Computed values

With PBEsol, we obtain for HgGa7 (space group No. 225) a volume of 18.5 Å³/atom.
Experimentally, unstrained LuAuGe (P63mc) has a volume of 19.68 Å³/atom (diffraction). Calculations on LuAuGe (space group P63mc) (+2% uniaxial strain along [1-100]) with r2SCAN yield a volume of 20.0 Å³/atom.
With optB86b-vdW, we obtain for SrIn5 (space group No. 191) a volume of 27.5 Å³/atom.
Calculations on ordered Sc0.5In0.5N (space group No. 47) with LDA yield a calculated smallest direct gap of 1.242 eV.
Calculations on Pd5Sn7 (space group No. 107) with SG4 yield a density of states within about 0.4 eV of the Fermi level of 0.382 states/eV per atom.
With AM05, we obtain for Hf2GaP (space group No. 194) a density of states within about 0.2 eV of the Fermi level of 0.343 states/eV per atom.
With HSE06, we obtain for Hf2ZnC (space group No. 194) a density of states within about 0.2 eV of the Fermi level of 0.379 states/eV per atom.
With r2SCAN+SOC, we obtain for Mo2RuIr5Al4 (space group No. 139) (ε_[100] = +0.8%, uniaxial) a calculated band gap of 0.00 eV.